DFT results

SrZnTe2 (space group P3m1), at 0.5 GPa by PBE → calculated band gap Eg 0.73 eV
FePb2TaO6 (iron lead tantalum oxide) (space group Fm-3m, No. 225), keeping the ScPb2TaO6 lattice by PBE → calculated band gap Eg 0.47 eV
HfTi2VO8 (hafnium titanium vanadium oxide) (space group Cmmm, No. 65) by LDA → calculated band gap Eg 0.00 eV
LiNbO3 (lithium niobium oxide) (space group P2_1/c, No. 14) by r2SCANh → calculated band gap Eg 4.66 eV; vs measured: LiNbO3 (R3c): optical gap 3.78 eV
In3Ga2Al3N8 (indium gallium aluminum nitride) (space group Pm, No. 6) by SCAN → calculated band gap Eg 1.50 eV
cubic perovskite CsSrBr3 by HSE06@PBE → calculated band gap Eg 5.41 eV
TcO2 (technetium oxide) (space group Fm-3m, No. 225) by optB86b-vdW → calculated band gap Eg 0.00 eV
HfSe2 (hafnium selenide), atomically thin sheet, in-plane strain: +1%, biaxial by BLYP → calculated band gap Eg 0.99 eV
ScYO3 (space group R3c) by HSE03 → calculated band gap Eg 5.98 eV; vs measured: ScYO3 (phase not stated): band gap 5.8 eV (film, co-sputtered on Ge)
Mo3ReS7Se (space group P3m1, No. 156) by LDA → calculated band gap Eg 0.00 eV
rutile NbO2, under 3 GPa by r2SCAN → calculated band gap Eg 0.00 eV; vs measured: NbO2 (I41/a) at ambient pressure: band gap 0.88 eV
HfZrO4 (hafnium zirconium oxide) (space group P-4m2, No. 115), under 3 GPa by HSE06@PBE → calculated band gap Eg 6.29 eV
MnBr2 (manganese bromide) (space group C2/m, No. 12), under 1.5 GPa by PBE → calculated band gap Eg 1.53 eV; vs measured: MnBr2 (P-3m1): band gap 5.1 eV (film, 2 layers, 1.7 K, scanning tunnelling spectroscopy)
W3MoO12 (tungsten molybdenum oxide) (space group Amm2, No. 38) by LAK → calculated band gap Eg 0.87 eV
β-HgS (space group F-43m) by HSE06 → calculated band gap Eg 0.25 eV; vs measured: HgS (F-43m): optical gap 0.54 eV (film, absorption edge from transmission and reflection)
Sc2GaAlO6 (scandium gallium aluminum oxide) (space group R3, No. 146) by HSE06 → calculated band gap Eg 6.33 eV
ZrSiO4 (space group F-43m, No. 216), keeping the GeSiO4 lattice by PBE → calculated band gap Eg 5.11 eV; vs measured: unstrained ZrSiO4 (I41/amd): band gap 7.1 eV (estimate from synchrotron-excited luminescence spectra)
Mg2Si (magnesium silicide) (space group Fm-3m, No. 225) by WC (remark: doubtful: the gap is so narrow that the bands may be crossed or inverted) → calculated band gap Eg 0.12 eV; vs measured: band gap 0.77 eV (extrapolated to 0 K)
monoclinic HfO2 (space group P21/c), +1.6% uniaxial strain along [010] by PBE → calculated band gap Eg 4.03 eV; vs measured: unstrained HfO2 (monoclinic, P21/c): band gap 5.7 eV
In2Ga6Se5S3 (space group P3m1, No. 156) by PBE+D3(BJ) → calculated band gap Eg 0.77 eV
Nb4SbAsBi2 (space group Pc) by rSCAN → calculated band gap Eg 0.00 eV
TlGaSSe, atomically thin sheet by HSEsol → calculated band gap Eg 1.10 eV
IrHf2TaO8 (iridium hafnium tantalum oxide) (space group Cmm2, No. 35) by HSE06@PBE → calculated band gap Eg 2.44 eV
PtAg2H2 (platinum silver hydride) (space group Immm, No. 71), +1.5% uniaxial deformation along [010], cell otherwise fixed by PBEsol → calculated band gap Eg 0.00 eV